Simulation summary

Sc5Ge3 (P6_3/mcm), substitutional Sb impurity at the Sc site (8-fold site), 1 out of 20
functional: GGA-PBEsol
near-Fermi-level density of states (DOS, window half-width ≈ 0.4 eV): 0.681 states/eV per atom

CoPdZrSi2 (F222)
functional: r²SCAN
near-Fermi-level density of states (DOS, window half-width ≈ 0.4 eV): 0.597 states/eV per atom
VRH shear modulus G: 90.48 GPa
Young's modulus (Voigt–Reuss–Hill average): 233.4 GPa
energy relative to the composition-weighted average of Co2ZrSi2 and Pd2ZrSi2 in their I4/mmm forms: 72.55 meV atom⁻¹
ν_H: 0.290
polycrystalline longitudinal elastic wave velocity v_l: 6.534 km s⁻¹

MgZn2S2Se (Imm2)
functional: HSE
volume per atom: 22 Å³ per atom

Al4Zr2C5 (R-3m), substitutional P impurity at the C site (next to 5 Al), dopant: P, 5%
functional: DFT-LDA
near-Fermi-level density of states (DOS, window half-width ≈ 0.4 eV): 0.135 states/eV per atom

(11-20)-oriented TiBiSe2 surface (P-6m2), d_slab = 5.2 Å
functional: GGA-PBEsol
surface energy σ: 0.6 J/m2

LiFeN (Pmn2_1)
functional: DFT-LDA
near-Fermi-level density of states (DOS, window half-width ≈ 0.2 eV): 0.392 states/eV per atom

Si2CN4 (Aea2), substitutional Sn impurity at the C site, 1 out of 4
functional: HSE
calculated largest gap near E_F: 3.283 eV
calculated E_LUMO − E_HOMO: 3.283 eV

La2Pd5Ge2 (P4/mmm), neutral La vacancy (12-fold site), 36-atom cell
functional: HSE
near-Fermi-level density of states (DOS, window half-width ≈ 0.4 eV): 0.435 states/eV per atom

CaMg2PAs (P3m1), neutral Mg vacancy (next to 1 As and 3 P), 30-atom cell
functional: HSE
calculated largest gap near E_F: 1.934 eV
calculated E_LUMO − E_HOMO: 0.000 eV

(001)-oriented PtCu4 surface (I4/m), d_slab = 7.4 Å
functional: optB88-vdW
near-Fermi-level density of states (DOS, window half-width ≈ 0.2 eV): 0.310 states/eV per atom

ordered Rb0.75K0.25Cl2 (P1)
functional: GGA-PBEsol
formation energy per atom: -1.4 eV/atom

NaBa3TaO6 (R-3c), Sb substituting for Ta, 1 in 4
functional: r²SCAN
a-axis length: 10.29 Å
lattice parameter c: 11.94 Å
average distance from the dopant site to its 6 nearest neighbors: 2.023 Å
relative change in volume per atom: 0.011 %

IrSn2 (Fm-3m), substitutional Na impurity at the Ir site, 1 out of 8
functional: r2SCAN+SOC
near-Fermi-level density of states (DOS, window half-width ≈ 0.4 eV): 0.354 states/eV per atom

CaMg2Au2 (P2/m), substitutional Ni impurity at the Au site, 1 out of 12
functional: HSE
substitutional energy: 1.2 eV

4Hc-TaSe2 (P63mc)
functional: rVV10
near-Fermi-level density of states (DOS, window half-width ≈ 0.4 eV): 0.690 states/eV per atom

CsRb3Zn2Sn2 (Pm)
functional: HSE
calculated largest gap near E_F: 0.850 eV
calculated E_LUMO − E_HOMO: 0.850 eV

ordered GaP0.25As0.75 (P-4m2), substitutional N impurity at the P site, 1 out of 4
functional: PET-OMAD-S (machine-learned potential)
substitutional energy: 1.0 eV

Ba2Bi2NiTe2O12 (R-3)
functional: N12-SX
max. atomic spin moment m_s: 1.740 μ_B

(010)-oriented WRuCu2Al6 surface (Amm2), d_slab = 4.3 Å
functional: SOGGA
work function Φ: 4.3 eV

BaMnGa2Ge (P2/m), substitutional Cd impurity at the Ga site, 1 out of 12
functional: HSE
substitutional energy: 0.6 eV

Ti2TaPt3 (Imma), substitutional Mn impurity at the Ti site (next to 8 Pt, 2 Ta and 2 Ti), 1 out of 12
functional: r²SCAN
remark: doubtful: the cells may be in different spin or electronic states, so their differences needn't come from the stated change
substitutional energy: 0.4 eV

La3Ni7Cu2 (C2/m), Ag substituting for Ni (6-fold site), 1 in 21
functional: HSE
near-Fermi-level density of states (DOS, window half-width ≈ 0.4 eV): 0.434 states/eV per atom

CaIrO3-type MgGeO3
functional: PBEsol+U
calculated largest gap near E_F: 2.970 eV
calculated E_LUMO − E_HOMO: 2.970 eV
measured: MgGeO3 (Pbca): optical gap = 5.68 eV (polycrystal, 295 K, diffuse reflectance)

Ag3NbSe3Te (R3m)
functional: GGA-PBEsol
m_e*: 1.12 mₑ

Fe2O3 (R-3c), substitutional Sb impurity at the Fe site, 1 out of 16
functional: mBEEF
near-Fermi-level density of states (DOS, window half-width ≈ 0.4 eV): 0.351 states/eV per atom
spin polarization near E_F: -98.13 %
cell spin magnetic moment: 73 μ_B
max. atomic spin moment m_s: 4.152 μ_B

HfTaNb2S8, substitutional Te impurity at the S site (next to 2 Nb and 1 Ta) in a sheet, 1 out of 24
functional: r²SCAN
remark: doubtful
work function Φ: 5.5 eV

CoPt2Al4 (C2/m)
functional: HSE
calculated E_gap: 0.0 eV

(001)-oriented ZrCrB surface (P4/nmm), d_slab = 20.1 Å
functional: r²SCAN
work function Φ: 3.6 eV

V6CrOs4Ru (Imm2)
functional: HSE
calculated E_gap: 0.0 eV

Sc4Pd2NiZn (R-3m), Cd substituting for Zn, 1 in 4
functional: r²SCAN
near-Fermi-level density of states (DOS, window half-width ≈ 0.4 eV): 0.671 states/eV per atom

AuTlBr4 (C2/m)
functional: HSE
calculated E_gap: 1.5 eV

TaVO5 (Pnma), substitutional Cr impurity at the vanadium site, 1 out of 4
functional: r²SCAN
a-axis length: 11.86 Å
unit cell dimension b: 5.567 Å
lattice parameter c: 6.955 Å
average distance from the dopant site to its 4 nearest neighbors: 1.686 Å
relative change in volume per atom: -0.284 %